First-principles data

| Crystal | Symmetry | System | experiment | Functional | Remark | Result |
|---|---|---|---|---|---|---|
| O$_{4}$SiSn | P2, no. 3 | +1% [010] uniaxial strain | - | r2SCAN | - | hole mass (harmonic mean over directions) 5.117 m_e; energy relative to the unstrained cell 0.008 meV/atom; uniaxial stress, positive in tension 0.344 GPa |
| Y2GaSn2Sb | Amm2 | - | - | PET-OMAD-S (machine-learned potential) | - | volume 24.6 Å³ per atom |
| WMo3Se8 | Pmm2 | -1.2% biaxial strain in the (010) plane | - | GFN1-xTB (tight binding) | doubtful: it relaxed to a cell whose proportions differ from the given one's by over 8% | energy relative to the unstrained cell 3.005 meV/atom; mean in-plane stress, positive in tension -2.066 GPa |
| Bi$_{2}$Te$_{3}$ | - | 2D form, +1% in-plane biaxial strain | - | PBE+D3(BJ) | - | energy relative to the unstrained cell 1.517 meV/atom; mean in-plane stress, positive in tension 0.720 N/m |
| InSc2AlO6 | R3 | +1% biaxial strain in the (0001) plane | - | PET-OMAD-S (machine-learned potential) | - | volume 11.1 Å³ per atom |
| N$_{3}$TaW$_{2}$ | R32, no. 155 | (0001) biaxial strain, ε = +3% | - | PBE | - | density of states within about 0.2 eV of the Fermi level 0.496 states/eV per atom; energy relative to the unstrained cell 37.06 meV/atom; mean in-plane stress, positive in tension 17.66 GPa |
| Al$_{2}$CuMn | P4/mmm, no. 123 | - | - | PBE | - | formation energy -0.25 eV per atom |
| CdMn$_{3}$Te$_{4}$ | P-3m1, no. 164 | - | - | optB86b-vdW | - | magnetic moment 0.61 μB per atom |
| MgO$_{2}$Zn | P3m1, no. 156 | - | - | PBE | - | density 4.119 g/cm³; mean distance to the nearest neighbour 1.995 Å; lattice constant a 3.295 Å; lattice constant c 15.65 Å; mean distance from the Mg site to its 4 nearest neighbours 1.992 Å |
| K5RbS6 | Amm2 | -3% biaxial strain in the (100) plane | - | HSE06@PBE | - | calculated band gap 2.48 eV |
| PtTe$_{2}$ | - | 2D form, +2% in-plane biaxial strain | - | optB88-vdW | - | lowest optical phonon at the zone centre (negative if imaginary) 119.5 cm⁻¹ |
| HfSnO4 | R-3m | - | - | r2SCAN | - | hole mass (harmonic mean over directions) 1.097 m_e |
| CaNbAsO6 | P312 | on the lattice of PbNbAsO6 | - | PBE | - | mean distance to the nearest neighbour 1.980 Å; mean distance from the Ca site to its 6 nearest neighbours 2.562 Å |
| Hf2ZrTiN4 | Cmmm | at 4 GPa | - | PBEsol | - | volume 10.8 Å³ per atom |
| PdSSe | P2$_{1}$/c, no. 14 | - | - | PBEsol | - | lattice constant a 5.676 Å; density 5.989 g/cm³; mean distance to the nearest neighbour 2.277 Å; β of the conventional cell 90.60 °; shortest distance from S to its first shell of neighbours 2.114 Å; longest distance from S to its first shell of neighbours 2.340 Å |
| Ruddlesden-Popper Sr2ZrO4 | I4/mmm | +0.5% uniaxial strain along [110] | - | r2SCAN | - | mean transverse strain -0.145 % |
| GeO$_{6}$Si$_{2}$ | C222, no. 21 | - | - | PBEsol | - | electron effective mass 0.55 electron masses |
| Mg$_{5}$Pt$_{5}$Sr$_{2}$ | Amm2, no. 38 | - | - | PBEsol | - | density 8.831 g/cm³; mean distance to the nearest neighbour 2.720 Å; lattice constant a 9.187 Å; lattice constant b 5.719 Å; lattice constant c 9.106 Å; mean distance from the Mg site to its first shell of neighbours 2.883 Å |
| OSr | - | 2D form | - | PBE | - | hole mass (harmonic mean over directions) 0.595 m_e |
| In3Ga2Al2As7 | R3m | -0.5% biaxial strain in the (0001) plane | - | PBEsol | doubtful: the gap is so narrow that the bands may be crossed or inverted | calculated smallest direct gap 0.032 eV |
| GaN$_{4}$ScY$_{2}$ | R3m, no. 160 | at the lattice parameters of Y$_{2}$ScInN$_{4}$ | - | PBEsol | - | hole mass (harmonic mean over directions) 0.605 m_e |
| C$_{2}$GaPbY$_{6}$ | P4/mmm, no. 123 | - | - | LDA | - | lattice constant a 4.784 Å; lattice constant c 9.565 Å; density 6.329 g/cm³; mean distance to the nearest neighbour 2.585 Å |
| GaN | P6$_{3}$/mmc, no. 194 | - | GaN (P63mc): band gap = 3.42 eV (direct) | HSE06@PBE | - | calculated band gap 2.49 eV |
| As$_{7}$Ga$_{3}$In$_{4}$ | R3m, no. 160 | - | - | PBE | - | lattice constant a 4.245 Å; lattice constant c 73.00 Å; density 5.217 g/cm³; mean distance to the nearest neighbour 2.570 Å |
| Mg$_{2}$O$_{5}$Zn$_{3}$ | Cm, no. 8 | +1.5% [100] uniaxial strain | - | LDA | - | energy relative to the unstrained cell 1.237 meV/atom; uniaxial stress, positive in tension 2.471 GPa |
| BiS$_{3}$Sb | R3m, no. 160 | -1.5% [1-100] uniaxial strain | - | vdW-DF-cx | - | energy relative to the unstrained cell 1.334 meV/atom; uniaxial stress, positive in tension -1.081 GPa |
| In2BSb3 | Imm2 | - | - | PET-OMat-S (machine-learned potential) | - | lowest optical phonon at the zone centre (negative if imaginary) 41.23 cm⁻¹ |
| CdZnSeTe | Pm | +2% biaxial strain in the (001) plane | - | PBE | - | lattice constant a 7.274 Å; lattice constant b 4.446 Å; lattice constant c 7.478 Å; density 5.279 g/cm³; mean distance to the nearest neighbour 2.615 Å; shortest distance from Se to its first shell of neighbours 2.492 Å |
| delafossite CuInO$_{2}$ | - | (11-20) biaxial strain, ε = -0.8% | unstrained CuInO2 (R-3m): volume = 13.60 Å³/atom (diffraction) | PBEsol | - | volume 13.6 Å³ per atom |
| Pt | - | (001) in-plane biaxial strain of -1.5%, no out-of-plane cell relaxation | - | GFN1-xTB (tight binding) | - | energy relative to the unstrained cell 8.517 meV/atom; mean in-plane stress, positive in tension -6.384 GPa |
| F$_{6}$MnTlV | P321, no. 150 | - | - | PBE+U | - | formation energy -2.79 eV per atom |
| GeO$_{8}$Si$_{2}$Sn | P1, no. 1 | (001) biaxial strain, ε = -0.5% | - | LDA | - | volume 13.6 Å³ per atom |